DFT results

| compound | space group | functional | remark | E$_{f}$ [eV atom⁻¹] | observed |
|---|---|---|---|---|---|
| orthorhombic Sn$_{3}$In$_{2}$Ni$_{6}$Sb | #25 | LDA | - | -0.28 | - |
| orthorhombic NpNaCO$_{5}$ | #31 | r2SCAN | doubtful: it includes the strain energy of another functional's geometry | -2.51 | formation enthalpy = -1886 kJ/mol (298.15 K, solution calorimetry in 1.00 M HCl) |